## InAlTeSe, freestanding sheet
DFT (r2SCAN) results
remark: doubtful
ionisation energy: 5.47 eV

## GaPN$_2$O (010) surface [Cm], d$_{slab}$ = 8.8 Å
DFT (PBEsol) results
ionisation energy: 7.18 eV

## LuYN$_2$ (110) surface [P4/mmm], d$_{slab}$ = 9.5 Å
DFT (PBE) results
ionisation energy: 3.10 eV

## HfSiO4 [I41/amd], (110) surface, 11.7 Å film
DFT (r2SCAN) results
ionisation energy: 8.23 eV

## SiO$_2$ (silicon(IV) oxide) [Cc], (010) surface, d$_{slab}$ = 13.1 Å
DFT (PBEsol) results
ionisation energy: 6.53 eV
observed: SiO2 (amorphous): ionisation energy = 9.4 eV

## cuprite (dicopper oxide), (111) surface, d$_{slab}$ = 9.8 Å
DFT (r2SCAN) results
ionisation energy: 4.86 eV
observed: ionisation energy = 5.62 eV (cuprite, simple cubic, (111) face, 300 K, photoemission with 6 eV laser light)

## HfSSe [P3m1], freestanding sheet, 1L nanosheet
PW91 results
ionisation energy: 5.88 eV

## GaN (gallium mononitride), (10$\bar{1}$0) surface, d$_{slab}$ = 5.5 Å
vdW-DF-cx results
ionisation energy: 5.74 eV
observed: GaN (P63mc): ionisation energy = 7.5 eV (p-type; sum of electron affinity and band gap)

## zinc-blende InP [F-43m], (110) surface, 6.2 Å film
HSE06@PBE results
ionisation energy: 5.59 eV
observed: ionisation energy = 5.69 eV (zincblende, (110) face, 300 K, photoemission)

## GeSi5 [Imm2], (100) surface, 3.9 Å film, hydrogen-capped
DFT (PBEsol) results
ionisation energy: 5.04 eV

## SnSi$_3$ (001) surface [Cmcm], slab thickness 6.0 Å, H-passivated
DFT (PBEsol) results
ionisation energy: 4.77 eV

## chalcopyrite ZnSiAs2 [I-42d], (110) surface, 5.9 Å film
DFT (PBEsol) results
ionisation energy: 5.22 eV

## Sn$_2$S$_3$Se [Pmc2$_1$], freestanding sheet, thickness of 2 layers
PBE+D3(BJ) results
remark: doubtful
ionisation energy: 6.11 eV

## Si$_5$C$_3$, freestanding sheet
DFT (r2SCAN) results
ionisation energy: 4.97 eV

## Pb$_2$STe (11$\bar{2}$0) surface [R$\bar{3}$m], d$_{slab}$ = 8.7 Å
hybrid DFT (HSE06) results
ionisation energy: 5.05 eV

## rutile SnO2 [P42/mnm], (100) surface, 9.5 Å film
DFT (LDA) results
ionisation energy: 8.43 eV
observed: SnO2 (P42/mnm): ionisation energy = 7.9 eV

## tetragonal tungstic oxide (100) surface [P4/ncc], d$_{slab}$ = 13.2 Å
DFT (PBEsol) results
ionisation energy: 8.62 eV

## tetradymite-type Sb2SeTe2 [R-3m], sheet, 1 layer
hybrid DFT (HSE06) results
ionisation energy: 5.12 eV

## Ge$_2$Si (100) surface [Imma], slab thickness 4.0 Å, H-passivated
DFT (PBEsol) results
ionisation energy: 4.94 eV

## SnHfO$_4$ (100) surface [Cmmm], d$_{slab}$ = 6.8 Å
DFT (PBE) results
ionisation energy: 7.68 eV

## Al$_2$Ga$_3$P$_2$As$_3$ (11$\bar{2}$0) surface [R3m], d$_{slab}$ = 8.0 Å
PBE+D3 results
ionisation energy: 5.31 eV

## B3 titanium(IV) carbide (110) surface, d$_{slab}$ = 10.0 Å
DFT (PBEsol) results
ionisation energy: 3.67 eV

## PtSn$_2$SSe$_5$ [Cm], freestanding sheet, thickness of 2 layers
DFT (LDA) results
remark: doubtful
ionisation energy: 6.08 eV

## Sn (elemental tin) [P6$_3$/mmc], (0001) surface, slab thickness 7.7 Å, H-passivated
RPBE results
ionisation energy: 4.54 eV